Calculated properties

Ga<sub>2</sub>Ni<sub>2</sub>Si [P-3m1] by r²SCAN => density 7.27 g/cm³, energy above competing phases 22 meV/atom, cohesive energy 4.33 eV/atom, states at Fermi level 0.24 per eV per atom
4H polytype of SiC containing 10^17.5 Al atoms/cm³ and 10^17.2 Sn atoms/cm³ as dopants after growth at 1950 °C in a 10^−1 bar hydrogen ambient with anion share 1 by VASP (PBEsol with hybrid band edges) (remark: hydrogen from H2 or its compound with the anion, whichever gives it the lower chemical potential; in holes, at the solubility limit) => log10 of the doping limit per cm³ 17.60
AsRuTe [P2<sub>1</sub>/c] by r²SCAN+rVV10 => volume 19.7 Å³ per atom
cupric sulfide [F-43m], (210) surface plane by r²SCAN => work function 5.84 eV
GaSeZr [Pnma], (100) surface plane by r²SCAN+rVV10 => work function 4.05 eV
inverse spinel magnesium orthostannate [Imma] by r²SCAN+rVV10 => volume 11.4 Å³ per atom
3C-gallium(III) phosphide, (110) surface plane by r²SCAN+rVV10 => ionisation energy by the slab's functional 5.52 eV, electron affinity by the slab's functional 3.74 eV [measured: ionisation energy 6.01 eV ((110) face), electron affinity 3.45 eV (single crystal, (110) face, cleaved surface, approximate preliminary value, photoemission)]
beryllium-doped AlAs with a dopant concentration of 10^20 cm⁻³, annealed at 400 °C after growth at 900 °C, an anion share of 0.7 and a hydrogen partial pressure of 10^−1 bar by VASP (PBEsol) => log10 of the holes per cm³ 20.00, acceptor level 0.0578 eV, supersaturation -0.129 eV
FeGa<sub>2</sub> [I4/mmm] by r²SCAN => net moment 0.00 μB per atom
TiN/AlN (11 ML)/GaN at +0% strain with In in plane 2 of the channel by our DFT code (PBE) (remark: planes in order from the GaN) => sheet density 25.5 10¹²/cm², mean barrier height 1.77 eV, least buckling of a nitride plane 0.57 Å, depth of the electron gas 3.78 Å, subband splitting 0.830 eV
Cr<sub>3</sub>Li<sub>2</sub>O<sub>8</sub>V [R-3m] by r²SCAN+U => largest atomic moment 2.38 μB, magnetisation 0.00 T, lead of parallel spins over the best other order -19 meV per magnetic atom
BaBeSi [P6<sub>3</sub>/mmc], compare: mixture by RPBE against the same mixture => energy in RPBE above the mixture of its competing phases 127 meV per atom